Computed values

PBEsol run on 2H-aluminum phosphide (remark: without LO-TO splitting) finished: ω_max(Γ) = 433 cm-1
optB88-vdW run on ordered W0.5Mo0.5Te2 (#187), +1% biaxial strain in the (0001) plane (remark: without LO-TO splitting) finished: ω_max(Γ) = 269 cm-1
SevenNet-l3i5 (machine-learned potential) run on Co6HgSn (#166) (remark: without LO-TO splitting) finished: ω_max(Γ) = 244 cm-1
SevenNet-l3i5 (machine-learned potential) run on KLaZr2O6 (#121) (remark: without LO-TO splitting) finished: ω_max(Γ) = 765 cm-1
r2SCAN run on Heusler LuCu2In (Fm-3m), at 15 GPa (remark: without LO-TO splitting) finished: ω_max(Γ) = 200 cm-1
SevenNet-l3i5 (machine-learned potential) run on MnZn (#221) (remark: not the ground state; without LO-TO splitting) finished: ω_max(Γ) = 233 cm-1
PBEsol run on ScCu2 (#191), at 3 GPa (remark: without LO-TO splitting) finished: ω_max(Γ) = 241 cm-1
EAM (force field) run on PtCuAl3 (#156), +2% biaxial strain in the (0001) plane, other dimensions held (remark: doubtful: it relaxed to a cell whose proportions differ from the given one's by over 8%; without LO-TO splitting) finished: ω_max(Γ) = 309 cm-1
PBEsol run on TaMoCuAl5 (#123) (remark: without LO-TO splitting) finished: ω_max(Γ) = 372 cm-1
MACE-MPA-0 (machine-learned potential) run on CaSc2NbO6 (#155) (remark: without LO-TO splitting) finished: ω_max(Γ) = 698 cm-1
PET-MAD-S 1.6+D3(BJ) (machine-learned potential) run on CaMgZn4As4 (P2/m), +0.75% shear strain between [100] and [010] (remark: without LO-TO splitting) finished: ω_max(Γ) = 234 cm-1
PBE run on zincblende zinc sulfide, -1.6% uniaxial strain along [110] (remark: without LO-TO splitting) finished: ω_max(Γ) = 266 cm-1 [experimental value: unstrained ZnS (F-43m): highest zone-centre phonon 278 cm⁻¹ (at 16 K, by Raman scattering)]
SevenNet-l3i5 (machine-learned potential) run on W2TaN3 (#187) (remark: without LO-TO splitting) finished: ω_max(Γ) = 633 cm-1
PBE+rVV10L run on NbN (Fm-3m) (remark: without LO-TO splitting) finished: ω_max(Γ) = 391 cm-1
MACE-MPA-0 (machine-learned potential) run on calcium disulfide (CaS2) (#139) (remark: without LO-TO splitting) finished: ω_max(Γ) = 488 cm-1
PET-OMAD-S (machine-learned potential) run on ScBN2 (Cm) (remark: without LO-TO splitting) finished: ω_max(Γ) = 1720 cm-1
PBE+D3(BJ) run on ordered GaSe0.75S0.25 (#156), -3.6% biaxial strain in the (0001) plane (remark: without LO-TO splitting) finished: ω_max(Γ) = 347 cm-1 [experimental value: unstrained GaSe0.75S0.25 (alloy, P-6m2): highest zone-centre phonon 324.9 cm⁻¹ (300 K, Raman scattering)]
PBE+D3(BJ) run on FeOCl-type titanium nitride bromide, -0.75% biaxial strain in the (001) plane (remark: without LO-TO splitting) finished: ω_max(Γ) = 662 cm-1
PBE run on MoReS4, ultrathin sheet, -0.8% biaxial strain in its plane (remark: without LO-TO splitting) finished: ω_max(Γ) = 406 cm-1
PBE run on indium monotelluride (InTe), ultrathin sheet (remark: without LO-TO splitting) finished: ω_max(Γ) = 196 cm-1
PBEsol run on ordered Rb0.5Li0.5Ge (#44) (remark: without LO-TO splitting) finished: ω_max(Γ) = 326 cm-1
PBE run on TiSiC2 (#8) (remark: without LO-TO splitting) finished: ω_max(Γ) = 827 cm-1
PBE run on Mg2SSe (P3m1), at 2 GPa (remark: without LO-TO splitting) finished: ω_max(Γ) = 341 cm-1
r2SCAN run on wurtzite MgSe (P63mc) (remark: without LO-TO splitting) finished: ω_max(Γ) = 294 cm-1
PBEsol run on PdFe3 (Fm-3m) (remark: without LO-TO splitting) finished: ω_max(Γ) = 231 cm-1
LAK run on β-RuTa (remark: without LO-TO splitting) finished: ω_max(Γ) = 148 cm-1
PBE run on Zn2SSe (P-4m2) (remark: without LO-TO splitting) finished: ω_max(Γ) = 270 cm-1
r2SCAN run on gamma-molybdenum monocarbide, +2.25% shear strain between [1-100] and [11-20] (remark: without LO-TO splitting) finished: ω_max(Γ) = 605 cm-1
MACE-MPA-0 (machine-learned potential) run on Cu4Sc3GaO8 (#164) (remark: without LO-TO splitting) finished: ω_max(Γ) = 712 cm-1
MACE-MPA-0 (machine-learned potential) run on ordered Zr0.75Ti0.25Se2 (#121) (remark: without LO-TO splitting) finished: ω_max(Γ) = 239 cm-1
PBEsol run on CdHgS2 (P3m1), -2% uniaxial strain along [0001] (remark: without LO-TO splitting) finished: ω_max(Γ) = 293 cm-1
PET-OMat-S (machine-learned potential) run on Hf2ZrGe2O10 (#160) (remark: without LO-TO splitting) finished: ω_max(Γ) = 597 cm-1